| crystal | space group | system | measured | method | remark | result |
|---|---|---|---|---|---|---|
| Ga$_4$PNSb$_2$ | No. 82 | - | - | PBEsol+D3(BJ) | doubtful: it includes the strain energy of another functional's geometry | formation energy -0.14 eV per atom |
| NbTaPdSe$_6$ | - | two-dimensional crystal, same cell size and shape as PdTaNbS$_6$ | - | PBEsol | - | calculated band gap 0.00 eV |
| cubic SrRuO3 | Pm-3m | at 5 GPa | SrRuO3 (Pnma) at ambient pressure: volume 12.08 Å³/atom (diffraction) | PBE | - | volume 12.3 Å³ per atom |
| Sn$_2$SSe | No. 166 | biaxial ε$_∥$ = -0.5%, (11$\bar{2}$0) plane | - | PBEsol | - | volume 24.8 Å³ per atom |
| Bi$_2$PtIn$_2$ | No. 15 | +3.6% (001) biaxial strain, out-of-plane dimension fixed | - | PBEsol | doubtful | density of states within about 0.2 eV of the Fermi level 0.530 states/eV per atom |
| Re$_2$V$_2$TaSc | No. 44 | - | - | PBEsol | - | longest distance from Re to its first shell of neighbours 2.575 Å |
| SnSiSb2 | P4/mmm | - | - | MACE-MPA-0 (machine-learned potential) | - | formation energy 0.32 eV per atom |
| Ge2Bi2SeSTe3 | Cm | at 8 GPa | - | PBEsol | - | longest distance from Ge to its first shell of neighbours 2.960 Å; change in volume -14.12 % |
| L10 NiCu | P4/mmm | - | - | RPBE | - | calculated band gap 0.00 eV |
| SnSi$_3$O$_8$ | No. 12 | - | - | WC | - | calculated band gap 3.32 eV |
| SiGe | No. 44 | biaxial ε$_∥$ = +0.5%, (010) plane | - | r2SCAN | - | hole mass (harmonic mean over directions) 0.155 m_e |
| SbGaAs2 | Cm | - | - | PBE | doubtful: it includes the strain energy of another functional's geometry | formation energy 0.02 eV per atom |